- TaAgGe2 (space group P4/nmm): r2SCAN+SOC volume 16.7 Å³ per atom
- Cu2GaBTe4 (space group #82): PET-MAD-S 1.6 (machine-learned potential) volume 24.5 Å³ per atom
- ordered ZnMo0.5W0.5S4 (space group #3): SCAN+rVV10 volume 20.3 Å³ per atom
- FePd2Cu (space group #123): DFT (PBEsol) volume 13.1 Å³ per atom
- B2 KH, (001)-plane biaxial strain: -2.4%: r2SCAN+D4 volume 17.8 Å³ per atom [experiment: unstrained KH (Fm-3m): volume = 23.15 Å³/atom (diffraction)]
- MnAlF5 (space group Immm): DFT (PBEsol) volume 12.2 Å³ per atom [experiment: MnAlF5 (Cmcm): volume = 12.03 Å³/atom (diffraction)]
- 3R β-CuCNS: PBEsol+D3(BJ) volume 16.2 Å³ per atom [experiment: CuCNS (Pbca): volume = 16.53 Å³/atom (diffraction)]
- YScAl4 (space group #216): DFT (PBEsol) volume 18.8 Å³ per atom
- Ti3Zn (space group #139): WC volume 15.6 Å³ per atom
- Nb6Cr (space group C2/m), +1% uniaxial strain along [100]: HSE12s volume 17.0 Å³ per atom
- ordered NbAs0.5P0.5 (space group #26): r2SCAN meta-GGA volume 17.3 Å³ per atom
- MgAl2Te4 (space group #166): r2SCAN+D3(BJ) volume 30.8 Å³ per atom
- IrB (space group #71): r2SCAN+SOC volume 11.1 Å³ per atom
- Ti6PdPt (space group #200): r2SCAN+D3(BJ)-ATM volume 15.8 Å³ per atom
- ZrZnGa2 (space group P4/mmm), at 1.5 GPa: SG4 volume 16.0 Å³ per atom
- ZnP2 (space group #98): DFT-LDA volume 17.6 Å³ per atom [experiment: ZnP2 (P43212): volume = 19.82 Å³/atom (diffraction)]
- WRu4Al3 (space group #139), uniaxial [100] strain of -0.75%: DFT (PBEsol) volume 13.5 Å³ per atom
- Ge2SO3 (space group #8): r2SCAN+rVV10 volume 13.5 Å³ per atom
- ordered Mg0.75Cd0.25O (space group #65), at 15 GPa: AM05 volume 9.7 Å³ per atom
- FeSe (space group P63/mmc): MACE-MPA-0 (machine-learned potential) volume 16.0 Å³ per atom [experiment: volume = 17.02 Å³/atom (diffraction)]
- ordered Sn0.25Si0.75 (space group #10): GFN1-xTB (tight binding) volume 24.1 Å³ per atom
- Nb6BiSb (space group #200): DFT (PBEsol) volume 18.3 Å³ per atom
- Li2ZnSiS4 (space group #82): optB88-vdW volume 19.5 Å³ per atom
- MgRh2AgB (space group P4/mmm): AM05 volume 14.0 Å³ per atom
- Au2Mn (space group #12): BEEF-vdW volume 17.5 Å³ per atom
- Mo2Ru3Ag2Rh (space group #38): r2SCAN+SOC volume 14.8 Å³ per atom
- PtNiCu2Al4 (space group #47): DFT (PBEsol) volume 13.0 Å³ per atom
- ordered Sr0.5Ca0.5AlSiO4F (space group #5): SevenNet-0+D3(BJ) (machine-learned potential) volume 11.2 Å³ per atom
- Zr2AgAl (space group #123): HSE06 hybrid DFT volume 19.4 Å³ per atom
- PbHfO3 (space group #160), (0001)-plane biaxial strain: -2.25%: DFT (PBEsol) volume 13.7 Å³ per atom [experiment: unstrained PbHfO3 (Pbam): volume = 14.12 Å³/atom (diffraction)]
- Li2H4O2BrI (space group #25), uniaxial [001] strain of +1%: DFT-LDA volume 12.9 Å³ per atom
- LiCuGa2SeS3 (space group P1): DFT (PBEsol) volume 19.6 Å³ per atom